{"formula": "barium zirconium titanium oxide (Ba₃ZrTi₂O₉)", "sg": "Amm2, no. 38", "case": "under biaxial strain of +2% in the (001) plane, other dimensions fixed", "xc": "HSE06+D3(BJ)-ATM", "computed electronic band gap [eV]": 3.7}
{"formula": "titanium tetrabromide", "sg": "C2/c, no. 15", "xc": "PBE+D3(BJ)", "average electron effective mass [m_0]": 3.58}
{"formula": "CoRuAl₂ intermetallic", "sg": "P4/mmm, no. 123", "case": "uniaxial strain ε = +3% along [001]", "xc": "DFT-PBEsol", "remark": "without LO-TO splitting", "ω_max(Γ) [cm-1]": 365}
{"formula": "cadmium aluminum oxide (CdAl₄O₇)", "sg": "C2/c, no. 15", "case": "uniaxial strain ε = -1.2% along [100]", "xc": "WC", "average electron effective mass [m_0]": 0.40}
{"formula": "ordered In₀.₅Al₀.₅P₀.₇₅As₀.₂₅", "sg": "Amm2, no. 38", "xc": "PET-OMAD-S+D3(BJ) (machine-learned potential)", "formation energy per atom [eV per atom]": -0.3}
{"formula": "HfSiO", "sg": "P4/nmm", "xc": "LDA (VWN)", "remark": "doubtful", "DOS near E_F (about ±0.2 eV) [states/eV per atom]": 0.152}
{"formula": "vanadium chromium iodide (VCrI₆)", "case": "sheet", "xc": "DFT-r2SCAN", "magnetic moment per atom [μB per atom]": 0.6}
{"formula": "ordered KTa₀.₅Nb₀.₅O₃", "sg": "Fm3̄m, no. 225", "case": "at a pressure of 7.5 GPa", "xc": "DFT-PBE", "computed lowest direct bandgap [eV]": 1.984}
{"formula": "SrAs₂O₆", "sg": "P3̄1m, no. 162", "xc": "PET-OMat-S (machine-learned potential)", "V/N [Å3/atom]": 13}
{"formula": "InB₂N₂Sb", "sg": "P3m1, no. 156", "case": "at a pressure of 3 GPa", "xc": "DFT (LDA)", "DOS near E_F (about ±0.2 eV) [states/eV per atom]": 0.126}
{"formula": "silicon-III", "case": "at a pressure of 4.5 GPa", "xc": "SCC-DFTB (tight binding)", "V/N [Å3/atom]": 18, "experiment": "Si (Ia-3) at ambient pressure: volume = 18.26 Å³/atom (diffraction)"}
{"formula": "γ-copper(I) chloride", "case": "R3m symmetry prior to optimization", "xc": "PBE0", "computed lowest direct bandgap [eV]": 2.398, "experiment": "band gap = 3.4 eV (sphalerite, 4.2 K, direct)"}
{"formula": "TiZr₂SiO₈", "sg": "I4̄m2, no. 119", "xc": "SevenNet-l3i5 (machine-learned potential)", "elastic stiffness c44 [GPa]": 46.80, "Poisson's ratio (Hill)": 0.349, "longitudinal sound velocity v_l (polycrystalline) [km s⁻¹]": 7.957, "isotropic aggregate V_S [km s⁻¹]": 3.830, "Debye temperature from elastic wave velocities [K]": 559.9}
{"formula": "ordered CrZr₀.₅Ti₀.₅N₂", "sg": "Pmm2, no. 25", "xc": "PET-OMat-S (machine-learned potential)", "V/N [Å3/atom]": 10}
{"formula": "TaNb3As2Bi2", "sg": "Pmm2", "xc": "PET-OMat-S (machine-learned potential)", "formation energy per atom [eV per atom]": 0.0}
{"formula": "CaMgCl₂Br₂", "sg": "Cm, no. 8", "xc": "HSE06@PBE", "computed lowest direct bandgap [eV]": 5.782}
{"formula": "In6Al2P7As", "sg": "P3m1", "xc": "DFT-r2SCAN", "computed electronic band gap [eV]": 1.4}
{"formula": "ZrSiC₂", "sg": "P3m1, no. 156", "case": "P3m1 site ordering, fraction of unlike pairs = 38%", "xc": "DFT-PBEsol", "V/N [Å3/atom]": 13}
{"formula": "Sc2Al3B3N8", "sg": "Pm", "xc": "DFT-PBEsol", "direction-averaged hole mass m_h (harmonic mean) [m_0]": 1.352}
{"formula": "monoclinic hafnium oxide", "sg": "P2₁/c, no. 14", "case": "under biaxial strain of +1% in the (010) plane, other dimensions fixed", "xc": "DFT-PBEsol", "mean nearest-neighbour (NN) spacing [Å]": 2.080, "shortest O nearest-neighbour distance [Å]": 2.045, "longest center-to-vertex distance in the O coordination polyhedron [Å]": 2.254}
{"formula": "TaW3", "sg": "Ama2", "case": "+2.25% uniaxial strain along [001], other dimensions held", "xc": "DFT-PBE", "computed electronic band gap [eV]": 0.0}
{"formula": "cesium copper cobalt fluoride (CsCuCoF₆)", "sg": "Imma, no. 74", "xc": "PBE+U", "V/N [Å3/atom]": 16}
{"formula": "AlBN2", "sg": "P-4m2", "case": "-3.6% biaxial strain in the (001) plane, other dimensions held", "xc": "DFT-r2SCAN", "remark": "doubtful", "direction-averaged hole mass m_h (harmonic mean) [m_0]": 0.737}
{"formula": "KLaZr2O6", "sg": "Pmm2", "xc": "DFT-PBEsol", "remark": "doubtful", "average electron effective mass [m_0]": 0.68}